According to GGA-PBEsol, ScSr2NbO6 (P4/mmm, #123) (remark: without LO-TO splitting) has a maximum zone-center phonon frequency (no LO-TO splitting) of 784 1/cm.
According to GGA-PBEsol, MgF2 (P6_222, #180) (remark: without LO-TO splitting) has a maximum zone-center phonon frequency (no LO-TO splitting) of 634 1/cm. Experimentally, MgF2 (P42/mnm) has a highest zone-centre phonon of 515 cm⁻¹ (polarized Raman scattering at room temperature).